Ir<sub>3</sub>Zn<sub>2</sub> (R-3m), Hg<sub>Zn</sub> center, 1 out of 14 / DFT (PBEsol) / DOS near E<sub>F</sub> (about ±0.4 eV) 0.711 states/eV per atom
HfNb<sub>2</sub>C<sub>3</sub>(10-10) surface (P-3m1), thickness t = 8.3 Å / HSE06 hybrid DFT / computed band-gap energy 0.00 eV
HfCuSn (I4/mmm) / r2SCAN+rVV10 / DOS near E<sub>F</sub> (about ±0.4 eV) 0.347 states/eV per atom
Bi2Te3-type indium(III) telluride (R-3m), Hg<sub>In</sub> center, 1 out of 14 / PET-OMat-S (machine-learned potential) (remark: doubtful: it includes the strain energy of another functional's geometry) / substitution energy E<sub>sub</sub> 0.89 eV
Ca<sub>2</sub>RuZn<sub>3</sub> (R-3m), La<sub>Ca</sub> center, 1 out of 8 / HSE06 hybrid DFT / substitution energy E<sub>sub</sub> -0.19 eV
BaLaNO (Pca21), (100) surface, 3.7 Å film / optB88-vdW (remark: doubtful: it includes the strain energy of another functional's geometry) / specific surface energy 0.84 J/m2
Hf2Mn3Ga (P63/mmc), (10-10) surface, 12.7 Å film / DFT (PBEsol) / net magnetization 0.21 μ_B/atom
Y<sub>3</sub>Cu(110) surface (P4/mmm), thickness t = 7.3 Å / r2SCAN+SOC (remark: doubtful: it includes the strain energy of another functional's geometry) / specific surface energy 1.02 J/m2
LaYCu<sub>2</sub>O<sub>4</sub> (P-3m1), S<sub>O</sub> center (site 2 of 2), 1 out of 16 / HSE06 hybrid DFT / computed max. energy gap near E<sub>F</sub> 3.744 eV / computed energy gap between occupied and unoccupied states 3.744 eV
Sr<sub>2</sub>ZrAlO<sub>6</sub> (Fm-3m), Ti<sub>Zr</sub> center, 1 out of 4 / r2SCAN meta-GGA / lattice parameter a 7.881 angstrom / avg. dopant–NN distance (6 neighbors) 1.965 angstrom / per-atom volume change ΔV/V<sub>0</sub> -1.887 %
Te (Pm-3m), (110) surface, 11.1 Å film / r2SCAN meta-GGA / work function φ 4.83 eV [measured: Te (P3121): work function = 4.72 eV]
Ge<sub>2</sub>Bi<sub>2</sub>S<sub>2</sub>Te<sub>3</sub> (R3m), As<sub>Te</sub> center (next to 3 Ge), 8.33% As doping / HSE06 hybrid DFT / computed max. energy gap near E<sub>F</sub> 0.475 eV / computed energy gap between occupied and unoccupied states 0.000 eV
Rb<sub>2</sub>CaZn<sub>2</sub>Se<sub>3</sub>S (Cm) / r2SCAN+D4 / ω<sub>max</sub>(Γ) of the simulation cell 261.2 1/cm / mixing energy relative to Rb<sub>2</sub>CaZn<sub>2</sub>Se<sub>4</sub> and Rb<sub>2</sub>CaZn<sub>2</sub>S<sub>4</sub> in the C2/m structure 9.794 meV atom⁻¹
Ta<sub>2</sub>Ti<sub>3</sub>C<sub>5</sub>(010) surface (Immm), thickness t = 6.5 Å / DFT (PBEsol) / DOS near E<sub>F</sub> (about ±0.2 eV) 0.285 states/eV per atom
Zr<sub>3</sub>TaTe<sub>8</sub> (R-3m), two-dimensional crystal, 2 monolayers / optPBE-vdW (remark: doubtful) / DOS near E<sub>F</sub> (about ±0.2 eV) 0.390 states/eV per atom
MgPb<sub>3</sub>S<sub>2</sub>Se<sub>2</sub> (R3m), Bi<sub>Pb</sub> center (next to 6 S), 1 out of 12 / HSE06 hybrid DFT (remark: doubtful: it includes the strain energy of another functional's geometry) / substitution energy E<sub>sub</sub> 1.36 eV
niobium trisulfide-I (P-1) / r2SCAN+D3(BJ) / lattice parameter a 4.983 angstrom / unit-cell parameter b 6.745 angstrom / c-axis lattice parameter 9.145 angstrom [measured: a = 4.963, b = 6.73, c = 9.144 Å (single crystal, single-crystal X-ray diffraction, on the paper's own axes)]
BiGaTeO<sub>6</sub>(11-20) surface (P312), thickness t = 7.8 Å / TM / EA 4.66 eV
TaMo<sub>2</sub>Si<sub>6</sub> (C2/m) / r2SCAN meta-GGA / shortest interatomic distance 2.612 angstrom
Co<sub>5</sub>NiAl<sub>6</sub> (P2/m) / r2SCAN+rVV10 / DOS near E<sub>F</sub> (about ±0.4 eV) 0.512 states/eV per atom
Y<sub>5</sub>Ir<sub>2</sub>Pb (Fmmm) / DFT (PBEsol) / DOS near E<sub>F</sub> (about ±0.4 eV) 0.941 states/eV per atom
LaSeO3F (P21/m), (010) surface, 7.4 Å film / HSE06 hybrid DFT (remark: doubtful: the cells may differ in a second way, such as a distortion that only some of them made, so their differences needn't come from the stated change) / computed smallest valence-to-conduction band gap at the same k-point 5.943 eV
Sc<sub>3</sub>Cu<sub>3</sub>Se<sub>4</sub>S<sub>2</sub> (Cm) / r2SCAN meta-GGA (remark: doubtful) / electron effective mass m* 0.76 mₑ
Cu<sub>2</sub>Pd<sub>3</sub>O<sub>8</sub> (Imm2) / HSE06 hybrid DFT / DOS near E<sub>F</sub> (about ±0.4 eV) 0.300 states/eV per atom
LaBS<sub>3</sub> (P2<sub>1</sub>/m) / HSE06 hybrid DFT / computed smallest valence-to-conduction band gap at the same k-point 2.287 eV / hole conductivity effective mass (directional harmonic mean) 0.502 mₑ [measured: LaBS3 (Pna21): band gap = 2.9 eV (powder, diffuse reflectance)]
MnRhAsO (P4/nmm), N<sub>O</sub> center, 1 out of 8 / r2SCAN meta-GGA / substitution energy E<sub>sub</sub> 2.83 eV
Y3ScPt4Ag4 (Cm) / PET-MAD-S 1.6 (machine-learned potential) / VRH shear modulus G 37.71 GPa / Hill Young's modulus E<sub>H</sub> 101.1 GPa / ω<sub>max</sub>(Γ) of the simulation cell 189.1 1/cm / Voigt-Reuss-Hill Poisson ratio ν<sub>VRH</sub> 0.340 / polycrystalline P-wave velocity 3.818 km/s / transverse elastic wave velocity in the polycrystal 1.879 km/s
La<sub>2</sub>NTe (Cccm), neutral N<sub>i</sub> center, calculated in a cell of 32 atoms / HSE06 hybrid DFT / DOS near E<sub>F</sub> (about ±0.4 eV) 0.341 states/eV per atom
LaPtGa<sub>3</sub>(100) surface (I4mm), thickness t = 6.5 Å / r2SCAN+SOC / work function φ 4.03 eV
LaYRu<sub>4</sub> (F-43m), neutral Ru<sub>Y</sub> center, 24-atom cell, μ<sub>i</sub> = μ<sub>i</sub>(pure element) / DFT (PBEsol) / E<sub>form</sub> 3.46 eV
Ga<sub>3</sub>Al<sub>2</sub>BAs<sub>6</sub> (P3m1), Ge<sub>Al</sub> center (site 1 of 2), 1 out of 6 / DFT-LDA (remark: doubtful) / total spin moment m<sub>s</sub> of the cell 0.171 μB / maximum site-projected spin moment 0.024 μB
CdTe (cadmium telluride) (P4<sub>2</sub>/mnm) / r2SCAN meta-GGA / lattice parameter a 7.977 angstrom / c-axis lattice parameter 4.667 angstrom